First-principles data

Q: What does DFT (PBEsol) give for KLi2SbSe4 (I-42m)?
A: The harmonic mean of the directional hole effective masses is 1.071 m_0, the polycrystalline shear modulus in the Voigt-Reuss-Hill approximation is 11.58 GPa, the aggregate Young's modulus Y (VRH) is 29.80 GPa, the elastic stiffness constant C11 is 45.57 GPa, the elastic stiffness constant C12 is 23.32 GPa and the elastic stiffness constant C13 is 15.91 GPa.

Task: estimate the DFT (r2SCAN) result for Cs2PdCl6 (Fm-3m).
Answer: D_calc 3.551 g cm⁻³, mean nearest-neighbour distance 2.628 Å, lattice parameter along the a axis 10.30 Å and Cl-site bond distance averaged over the first neighbor shell 2.336 Å
In the lab, it shows a = 10.16 Å (K2PtCl6 type).

Q: What does hybrid DFT (HSE06) give for cubic perovskite SrSiO3?
A: The cell volume per atom is 9.7 A^3/atom.
When SrSiO3 (C2/c) is measured, the volume is 14.87 Å³/atom (293 K, diffraction).

Q: What does DFT (PBEsol) give for AgLa2Si (#47)?
A: The heat of formation is -0.43 eV atom⁻¹.